## trigonal ZrSi4C3Ge2 (space group P3m1, no. 156)
GFN1-xTB (tight binding) results
density of electronic states g(E) within roughly 0.2 eV on either side of the Fermi level: 0.508 states/eV per atom

## orthorhombic Rb2MnC2O6 (space group Fdd2, no. 43)
PBE+U results
maximum local spin moment: 4.620 μ_B

## trigonal GaAlAs2 (space group P3m1, no. 156), -0.75% (0001) biaxial strain
PET-OMAD-S+D3(BJ) (machine-learned potential) results
strain energy per atom: 1.228 meV per atom
mean in-plane stress (negative in compression): -1.214 GPa

## La3Ni2O7 (space group Cmcm)
PBE+U results
maximum local spin moment: 1.590 μ_B
measured: ordered moment = 0.66 μB (powder, for Ni, 4 K, muon spin rotation)

## orthorhombic YNiC2 (space group Amm2, no. 38)
PET-OMat-S (machine-learned potential) results
ΔEf: -0.39 eV per atom

## trigonal CoIr2Si6 (space group P-3m1, no. 164)
DFT-PBE results
remark: doubtful: it includes the strain energy of another functional's geometry
ΔEf: -0.46 eV per atom

## KRbInLiCl6 (space group F-43m)
DFT-PBEsol results
average electron effective mass: 0.49 m0

## marcasite-type OsP2 (space group Pnnm), -1% uniaxial strain along [100]
DFT-PBEsol results
lowest zone-centre optic mode frequency (negative when imaginary): 156.6 cm^-1